anisotropic Eliashberg theory in PBEsol gives Heusler ScPd2In (Fm-3m) a superconducting temperature by anisotropic Eliashberg theory of 0.6 K.

r2SCAN predicts that Al2 B1 Be1 Ca1 (I4mm) has a volume of 14.7 Å³ per atom.

PBEsol, at 300 K with vibrations predicts that H4 Ta1 Ti1 (I41/amd) has a volume at 300 K with vibrations by PBEsol of 7.47 Å³ per atom.

r2SCAN+rVV10 gives Br6 Ca1 Sn2 (P-31m) a change of the mean refractive index with pressure of 28.78 10⁻³ per GPa, a largest stress-optic coefficient of 67.75 per TPa, a largest acousto-optic figure of merit for longitudinal sound of 53.55 10⁻¹⁵ s³/kg and a largest Brillouin figure n⁷p²/ρv of 1193 10⁻⁹ m² s/kg.

r2SCAN+rVV10 predicts that C2 Cl2 Ti3 (P-3m1) has a density of 3.96 g/cm³, an energy above competing phases of 1 meV/atom, a cohesive energy of 6.16 eV/atom and a states at Fermi level of 0.29 per eV per atom.

HSE06 predicts that spinel CdIn2Se4 has a formation energy of -0.67 eV per atom.

r2SCAN gives Ga2 Mg2 N4 Sr1 (Cm) a formation energy of -0.83 eV per atom.

r2SCAN, of the electrons alone, at long wavelengths predicts that orthorhombic CaPbO3 has a refractive index of 2.328 and a birefringence of 0.045.

r2SCAN predicts that N2 Zr3 (Fddd) has a calculated band gap of 0.00 eV.

r2SCAN predicts that KSr3F6 (R-3m) has a width of the clear window above the lowest plasmon of 8.53 eV, a width of the hyperbolic range of photon energy of 1.33 eV, a chroma C* of 18, a lightness L* of 46, a redness a* of -16 and a yellowness b* of -7.

linear response in PBEsol gives PdAg3 (I4/mmm) an electron-phonon coupling λ of 0.09.

r2SCAN predicts that Cu4 P3 Sr1 (P4/mmm) has a phonon-limited resistivity at 300 K of 21.3 μΩ cm.

r2SCAN+rVV10 gives Na1 Sb1 Te2 (Cc) a calculated band gap of 0.56 eV. When Na1 Sb1 Te2 (alloy, Fm-3m) is measured, the band gap is 0.47 eV.

r2SCAN gives As1 Rb1 Zn1 (P-6m2) a magnetic moment of 0.00 μB per atom.

r2SCAN+rVV10, for the best-conducting or the mean polarisation predicts that Lu2CdIn4Sn (I4/mmm) has an energy of the lowest plasmon for the best-conducting or the mean polarisation of 12.60 eV.

r2SCAN, with polar phonons by Feynman's polaron predicts that Ca1 F4 Zn1 (I41/a) has a mass of the electrons' large polaron of 2.471 mₑ.